Computed values

Rb2BeZnAs2 in Pccm | HSE06+D3 | net spin moment 0.0 μB per atom
Fe2MnGe (iron manganese germanide) in Cmcm, No. 63 | r2SCAN | net spin moment 2.1 μB per atom [experiment: Fe2MnGe (hexagonal DO19, P63/mmc): saturation moment per atom = 1.255 μB (5 K, vibrating sample magnetometry)]
LuGeSe3 in R-3, No. 148 | HSE06+D3 | net spin moment 0.0 μB per atom
Sc4InN5 (scandium indium nitride) in R-3m, No. 166 | r2SCAN | net spin moment 0.0 μB per atom
CaGa2O4 in Fd-3m | r2SCAN | net spin moment 0.0 μB per atom
Ca2Y2Se5 (calcium yttrium selenide) in P-3m1, No. 164 | r2SCAN+rVV10 | net spin moment 0.0 μB per atom
Y-Pd-In compound YPd2In in I4/mmm, No. 139 | r2SCAN | net spin moment 0.0 μB per atom
Ru-Ta-In compound Ru2TaIn in Fm-3m, No. 225 | r2SCAN+rVV10 | net spin moment 0.0 μB per atom
NaTeO3 in P21/c, No. 14 | r2SCAN+rVV10 | net spin moment 0.0 μB per atom
Ba24N7HF24 in Cm, No. 8 | r2SCANh (remark: the magnetic order is undecided) | net spin moment 0.0 μB per atom
NaScS2 (sodium scandium sulfide) in R-3m, No. 166 | r2SCAN+rVV10 | net spin moment 0.0 μB per atom
Sr12IrTa7O32 (strontium iridium tantalum oxide) in P1, No. 1 | HSE06 (remark: the magnetic order is undecided) | net spin moment 0.0 μB per atom
Cd2PI in Pna21, No. 33 | r2SCAN | net spin moment 0.0 μB per atom
LaY2O3(OH)Se in R-3m, No. 166 | optB86b-vdW | net spin moment 0.0 μB per atom
ThTaC2 (thorium tantalum carbide) in Pnma, No. 62 | PBEsol | net spin moment 0.0 μB per atom
ZrInAl2 in I4/mmm | r2SCAN | net spin moment 0.0 μB per atom
LaIrBr in P-3m1 | r2SCAN | net spin moment 0.0 μB per atom
RbSi2P3 in C2/c, No. 15 | r2SCAN | net spin moment 0.0 μB per atom
PaON in Pnma | optB86b-vdW | net spin moment 0.0 μB per atom
NaLaTa2O7 (sodium lanthanum tantalum oxide) in Cmc21, No. 36 | r2SCAN | net spin moment 0.0 μB per atom
La3AsTe3 in P213, No. 198 | r2SCAN | net spin moment 0.0 μB per atom
Mn2Si (manganese silicide) in Cmcm, No. 63 | r2SCAN | net spin moment 1.6 μB per atom
Cs2TeF6 in Fm-3m, No. 225 | r2SCAN+rVV10 | net spin moment 0.0 μB per atom
TlGeF3 in R3m, No. 160 | r2SCAN+rVV10 | net spin moment 0.0 μB per atom